First-principles data

According to PET-OMat-S (machine-learned potential), CdMgTe2 (P3m1) has a volume of 35.4 Å³/atom.

At the MACE-MPA-0+D3(BJ) (machine-learned potential) level, Cl2NbS2 (C2/m) (ε_[100] = -2.4%, uniaxial) shows a volume of 21.5 Å³/atom. Measurements on unstrained Cl2NbS2 (C2/m) find a volume of 21.90 Å³/atom (diffraction).

At the SevenNet-l3i5+D3(BJ) (machine-learned potential) level, defect chalcopyrite CdGa2Se4 (I-4) (+2% biaxial strain in the (110) plane) shows a volume of 26.2 Å³/atom. Measurements on unstrained CdGa2Se4 (I-4) find a volume of 25.28 Å³/atom (diffraction).

At the PET-MAD-S 1.6+D3(BJ) (machine-learned potential) level, double perovskite barium yttrium niobate (biaxially strained by -0.5% in the (111) plane) shows a volume of 14.9 Å³/atom. Measurements on unstrained Ba2YNbO6 (Fm-3m) find a volume of 14.99 Å³/atom (diffraction).

According to PET-OMAD-S (machine-learned potential), Zr3CN (R3c) (+2% biaxial strain in the (10-10) plane) has a volume of 14.9 Å³/atom.

According to SevenNet-0 (machine-learned potential), AgCd2Sn2 (I41/amd) has a volume of 25.7 Å³/atom.

At the DFT (r2SCAN) level, cobalt metastannate (CoSnO3) (R-3) shows a volume of 11.4 Å³/atom.

According to MACE-MPA-0 (machine-learned potential), FeMn3P4 (Pm) (biaxially strained by +0.75% in the (010) plane) has a volume of 11.4 Å³/atom.

According to DFT (PBEsol), Al2InN3 (P3m1) (ε_[1-100] = -2%, uniaxial) has a volume of 11.9 Å³/atom.

At the Stillinger-Weber (force field) level, CdHgSSe (P3m1) shows a volume of 26.4 Å³/atom.

At the DFT-LDA level, SnTe4Ti (P-3m1) shows a volume of 27.2 Å³/atom.

According to DFT (PBE), LiNbS2 (P-6m2) (biaxially strained by -1% in the (0001) plane) has a volume of 16.2 Å³/atom. Measurements on unstrained LiNbS2 (P63/mmc) find a volume of 15.49 Å³/atom (diffraction).